cadmium magnesium sulfide (CdMgS2) (space group R3m)
functional: GGA-PBEsol
remark: without LO-TO splitting
highest zone-center phonon: 337 cm-1

gallium arsenide (GaAs), ε_[110] = +2.4%, uniaxial
functional: PET-OMAD-S (machine-learned potential)
remark: without LO-TO splitting
highest zone-center phonon: 255 cm-1
experiment: unstrained GaAs (F-43m): highest zone-centre phonon = 269 cm⁻¹ (far-infrared ellipsometry)

tantalum antimonide (TaSb2) (space group C2/m)
functional: GGA-PBEsol
remark: without LO-TO splitting
highest zone-center phonon: 230 cm-1

Heusler ScCu2Al
functional: GGA-PBEsol
remark: without LO-TO splitting
highest zone-center phonon: 287 cm-1